Ta2Co (I4/mcm): theory against experiment

Volume
- calculated, MACE-MPA-0 (machine-learned potential): 15.62 Å³/atom
- calculated, PET-OMat-S (machine-learned potential): 15.54 Å³/atom
- calculated, rVV10: 15.88 Å³/atom
- calculated, BEEF-vdW: 15.63 Å³/atom
- calculated, LAK: 15.99 Å³/atom
- calculated, PBE: 15.56 Å³/atom
- calculated, EAM (force field): 15.73 Å³/atom
- calculated, SCAN+rVV10: 14.94 Å³/atom
- calculated, HSE06: 15.23 Å³/atom
- calculated, vdW-DF3-opt2: 15.19 Å³/atom
- calculated, PET-OMAD-S (machine-learned potential): 15.06 Å³/atom
- calculated, LDA: 14.69 Å³/atom
- calculated, r2SCAN: 15.3 Å³/atom
- calculated, PBEsol: 15.06 Å³/atom
- measured: 15.49 Å³/atom (diffraction)

Superconducting temperature
- calculated, PBEsol with spin–orbit coupling, by McMillan's formula: 1 K
- calculated, PBEsol with spin–orbit coupling: 0.89 K
- calculated, PBEsol with spin–orbit coupling, by Allen and Dynes formula: 1 K
- calculated, anisotropic Eliashberg theory in r2SCAN: 1.7 K
- calculated, r2SCAN, by Allen and Dynes formula: 1.8 K
- calculated, r2SCAN: 1.6 K
- calculated, r2SCAN, by McMillan's formula: 1.8 K
- calculated, isotropic Eliashberg theory in r2SCAN: 1.6 K
- measured: 0.82 K (C16)

Lattice constant a
- calculated, r2SCAN: 6.08 Å
- calculated, PBE: 6.126 Å
- calculated, PBEsol: 6.059 Å
- measured: 6.116 Å (diffraction)

Band gap
- calculated, PBE: 0.00 eV
- calculated, PW91: 0.00 eV
- calculated, LDA: 0.00 eV
- calculated, HSE03: 0.00 eV
- calculated, mTASK: 0.00 eV
- calculated, r2SCAN: 0.00 eV
- calculated, PBEsol: 0.00 eV
- calculated, TM: 0.00 eV
- calculated, PBEsol+DMFT: 0.00 eV
- calculated, revPBE: 0.00 eV
- calculated, HSE12+SOC: 0.00 eV
- calculated, HSEsol: 0.00 eV
- calculated, r2SCAN+rVV10: 0.00 eV
- calculated, BEEF-vdW: 0.00 eV
- measured: 0 eV (C16, a metal, no gap)

Lattice constant c
- calculated, PBE: 4.976 Å
- calculated, r2SCAN: 4.965 Å
- calculated, PBEsol: 4.92 Å
- measured: 4.969 Å (diffraction)